Computed values

With optB88-vdW, we obtain for alpha-titanium [P63/mmc] an isotropic shear modulus of 45.3 GPa, an isotropic Young's modulus of 120 GPa, an isotropic Poisson's ratio of 0.326, an elastic constant C11 of 179 GPa, an elastic constant C12 of 83.1 GPa and an elastic constant C13 of 81.7 GPa. Measurements on it find a shear modulus of 44.8 GPa (polycrystal, annealed), a Young's modulus of 120 GPa (typical value), a Poisson's ratio of 0.321 (isotropic), a C11 of 160 GPa (single crystal), a C12 of 92 GPa (α, hexagonal close-packed, single crystal, 298 K, adiabatic) and a C13 of 69.4 GPa (single crystal).
With DFT-r2SCAN, we obtain for bertrandite Be4Si2O7(OH)2 a lattice constant a of 8.703 Å, a lattice constant b of 15.224 Å and a lattice constant c of 4.564 Å. In the lab, it shows a = 8.713, b = 15.268, c = 4.568 Å (diffraction, on the paper's own axes).
With optB86b-vdW, we obtain for KAg2SbS3 [P-1] a volume of 24.3 Å³ per atom. In experiments on it, the volume is 24.70 Å³/atom (293 K, diffraction).
With BLYP, we obtain for BaZnF4 (barium zinc fluoride) [Cmc21] a calculated least direct gap of 4.69 eV.
With BLYP, we obtain for Lu5Sn3 [P63/mcm] an energy of formation of -0.53 eV per atom.
With LAK, we obtain for Pr3Ga3Ge2O10S3 [P-62c] (remark: 4f levels left out) a calculated band gap of 3.88 eV.
With DFT (LDA), we obtain for K3GdF6 [P21/c] an energy of formation of -3.48 eV per atom.
Calculations on GdNi [Cmcm] with revPBE+D3 yield a spin moment of Gd of 6.97 μB and a spin moment of Ni of 0.04 μB. Experimentally, GdNi (Cmcm) has an ordered moment of 0.11 μB (orthorhombic CrB type, for Ni, 25 K, Ni L2).
With r2SCAN+rVV10, we obtain for spinel zinc thiochromite a cohesive energy of 4.15 eV per atom.
With HSEsol, we obtain for Ba3Sr2Ti5O15 [C2/m] a calculated band gap of 3.29 eV. When Ba0.6Sr0.4TiO3 (alloy, Pm-3m) is measured, the optical gap is 3.1 eV (ceramic, UV-vis absorption).
Calculations on Li2In2SiS6 [Cc] with r2SCAN+rVV10 yield an energy of formation of -1.04 eV per atom.
Calculations on RbCuZrSe3 [Cmcm] with DFT-PBE yield a lattice constant a of 3.932 Å, a lattice constant b of 15.603 Å and a lattice constant c of 10.248 Å. Measurements on RbCuZrSe3 (Cmcm) find a = 3.895 Å (single crystal, 293 K, single-crystal X-ray diffraction, on the paper's own axes).
Calculations on A15 V3Ge [Pm-3n] with r2SCAN+D4 yield a volume of 13.2 Å³ per atom. As measured, V3Ge (Pm-3n) has a volume of 13.65 Å³/atom (diffraction).
With DFT (LDA), we obtain for Na2ZnGe2S6 [Cc] a calculated least direct gap of 2.14 eV. In the lab, it shows a band gap of 3.25 eV.
Calculations on Ag3PO4 (silver(I) phosphate) [P-43n] with B3LYP yield a lattice constant a of 6.140 Å. As measured, it has a = 6.004 Å (diffraction structure determination).
Calculations on Cs2ZnSn3Se8 [P212121] with revPBE+D3 yield an energy of formation of -0.63 eV per atom.
Calculations on rock-salt lithium bromide with AM05 yield an isotropic shear modulus of 16.9 GPa, an isotropic Young's modulus of 41.3 GPa, an isotropic Poisson's ratio of 0.225, an elastic constant C11 of 44.0 GPa, an elastic constant C12 of 15.6 GPa and an elastic constant C13 of 15.6 GPa. As measured, it has a shear modulus of 14.7 GPa (rock salt, 300 K, Hill average of single-crystal elastic constants, ultrasonic pulse), a Young's modulus of 37.67 GPa (NaCl structure, polycrystal, 298 K, Voigt-Reuss-Hill average of single-crystal constants, from single-crystal elastic constants), a Poisson's ratio of 0.256 (298 K, isotropic value quoted from compiled elastic data), a C11 of 39.4 GPa (single crystal, 298 K) and a C12 of 18.7 GPa (rocksalt).
Calculations on CsSCN (caesium thiocyanate) [Pnma] with r2SCAN+D4 yield a longitudinal speed of sound of 2.66 km/s, a transverse speed of sound of 1.33 km/s and a Debye temperature of 146 K. In experiments on it, the Debye temperature is 132 K (from elastic constants, from room-temperature ultrasonic elastic constants).
Calculations on AlB2-type tantalum diboride with BEEF-vdW yield an energy of formation of -0.65 eV per atom. Experimentally, it has a formation enthalpy of -0.7231 eV/atom (298 K).
Calculations on InSb (indium(III) antimonide) with HSEsol (remark: without LO-TO splitting) yield a top optical phonon of 183 cm⁻¹. Experimentally, it has a highest zone-centre phonon of 179.6 cm⁻¹ (zincblende, 300 K, polarized micro-Raman).
With PBE+D3, we obtain for Sr2Co2O5 [Ima2] a lattice constant a of 16.201 Å, a lattice constant b of 5.403 Å and a lattice constant c of 5.331 Å. Experiment gives it a = 15.778, b = 5.574, c = 5.47 Å (diffraction, on the paper's own axes).
With r2SCAN0, we obtain for 1T-zirconium(IV) selenide (structure relaxed with r2SCAN+rVV10) a calculated band gap of 1.84 eV. Measurements on it find a band gap of 1.18 eV.
With r2SCANh, we obtain for cubic yttrium(III) oxide [Ia-3] an elastic constant C33 of 227 GPa, an elastic constant C44 of 76.4 GPa and an elastic constant C66 of 76.4 GPa. Measurements on Y2O3 (Ia-3) find a C44 of 67 GPa (cubic, single crystal, 298 K).
Calculations on GaV4S8 [F-43m] with BLYP yield an elastic constant C33 of 99.9 GPa, an elastic constant C44 of 45.4 GPa and an elastic constant C66 of 45.4 GPa.
Calculations on B2 caesium chloride (structure relaxed with r2SCAN+rVV10) with DD-r2SCANH with spin-orbit coupling yield a calculated band gap of 8.42 eV. Experimentally, it has a band gap of 8.2 eV.
Calculations on rutile titania with DFT (LDA) yield an energy of formation of -3.39 eV per atom. Experimentally, it has a formation enthalpy of -3.26 eV/atom (rutile, 298.15 K).
With r2SCAN, under hydrostatic pressure, we obtain for chalcopyrite copper gallium disulfide a bulk modulus of 86 GPa. As measured, it has a bulk modulus of 96 GPa (gallite, isothermal, static compression).
Calculations on KV2O4(IO3)3 [Ima2] with DFT-PBEsol yield a volume of 14.5 Å³ per atom. When KV2O4(IO3)3 (Ima2) is measured, the volume is 15.30 Å³/atom (293 K, diffraction).
Calculations on Bi2ZnB2O7 (bismuth zinc oxyborate) [Pba2] with r2SCAN+D3 yield an elastic constant C33 of 186 GPa, an elastic constant C44 of 60.9 GPa and an elastic constant C66 of 48.9 GPa.
Calculations on Mg3Al2Si3O12 [Ia-3d] with vdW-DF2 yield a lattice constant a of 11.671 Å. In experiments on Mg3Al2Si3O12 (Ia-3d), a = 11.459 Å (pyrope, synthetic end member).
With DFT-PBEsol, we obtain for pyrite-type NiS2 [Pa-3] a lattice constant a of 5.524 Å. As measured, NiS2 (Pa-3) has a = 5.688 Å (pyrite type, annealed at 900 C and quenched, X-ray powder diffraction).
Calculations on uvarovite (Ca3Cr2Si3O12) with DFT-r2SCAN yield a cohesive energy of 6.16 eV per atom.